Computed values

Within TPSS, LiLa2RuO6 (P21/c) is found to have a net magnetic moment of 0.30 μB per atom.

RhCoAs (Pnma) was studied in GGA-PBEsol, where its net magnetic moment equals 0.13 μB per atom.

Within GGA-PBEsol, rhombohedral TiBiAl2O6 (R3) (under +4.5% shear between [11-20] and [1-100]) is found to have a net magnetic moment of 0.10 μB per atom.

Within GGA-PBE, hexagonal VCuO2 (P6_3/mmc) (under 3 GPa) is found to have a net magnetic moment of 0.50 μB per atom.

trigonal Li2Mn3SbO8 (P31c) was studied in PBE+U, where its net magnetic moment equals 0.86 μB per atom.

Measurements on BaRuO3 (3C cubic perovskite, Pm-3m) at ambient pressure find a saturation moment per atom of 0.16 μB. Within r²SCAN, cubic perovskite BaRuO3 (Pm-3m) (under 6 GPa) is found to have a net magnetic moment of 0.43 μB per atom.

Within GGA-PBE, monoclinic Na2NiTiO4 (P2/m) (-0.75% equibiaxial strain in (100)) is found to have a net magnetic moment of 0.25 μB per atom.

hexagonal Zn2Mn3SbO8 (P6_3mc) was studied in PBE+U, where its net magnetic moment equals 0.00 μB per atom.

Within LDA, hexagonal CsNiCl3 (P6_3/mmc) (uniaxial [0001] strain of +2.4%) is found to have a net magnetic moment of 0.40 μB per atom.

Within r2SCAN+rVV10, CrHf4NbN6 (P-3m1) (+2.4% uniaxial strain along [0001]) is found to have a net magnetic moment of 0.19 μB per atom.

Within GGA-PBE, a free-standing 2D crystal of Ge2MoCrTe6 (uniaxial strain εyy = +2%, y in-plane and ⊥ shortest lattice vector) is found to have a net magnetic moment of 0.60 μB per atom.

Within LDA, tetragonal CoAgAl2 (P4/mmm) (under biaxial strain of -3.6% in the (001) plane, other dimensions fixed) is found to have a net magnetic moment of 0.00 μB per atom.

cubic Sr2HgOsO6 (Fm-3m) was studied in AM05, where its net magnetic moment equals 0.20 μB per atom.

Measurements on unstrained SrRuO3 (orthorhombic perovskite, Pnma) find a saturation moment per atom of 0.28 μB. Within GGA-PBEsol, tetragonal SrRuO3 (I4/mcm) (uniaxial [100] strain of +1.5%) is found to have a net magnetic moment of 0.32 μB per atom.

Within PBE+U, orthorhombic Ba2LaMn4O8 (Cmmm) is found to have a net magnetic moment of 1.24 μB per atom.

Within HSE, trigonal V3S4Se2 (P-3m1) (at the lattice parameters of Sn3S4Se2) is found to have a net magnetic moment of 0.38 μB per atom.

tetragonal Ba2FeNbO6 (P4/mmm) (uniaxial [001] strain of +3.6%) was studied in HSE03 (remark: not the ground state), where its net magnetic moment equals 0.50 μB per atom.

alpha-MnTe (P63/mmc) (-0.5% uniaxial strain along [1-100]) was studied in GGA-PBEsol, where its net magnetic moment equals 0.00 μB per atom.

cubic NiO (Fm-3m) (+0.8% equibiaxial strain in (110)) was studied in GGA-PBE (remark: not the ground state), where its net magnetic moment equals 0.90 μB per atom.

Within r²SCAN, orthorhombic La3VO7 (Cmcm) is found to have a net magnetic moment of 0.00 μB per atom.

rhombohedral Fe4CoPd2Ni (R3m) was studied in r²SCAN, where its net magnetic moment equals 1.88 μB per atom.

Within GGA-PBEsol, trigonal CdMn2Te3 (P3m1) is found to have a net magnetic moment of 0.00 μB per atom.

Within r2SCAN+rVV10, orthorhombic CoNi3O4 (Cmmm) (uniaxial [001] strain of +2%) is found to have a net magnetic moment of 1.12 μB per atom.

hexagonal Ni3Fe3Sn2 (P-6m2) was studied in revTPSS, where its net magnetic moment equals 0.93 μB per atom.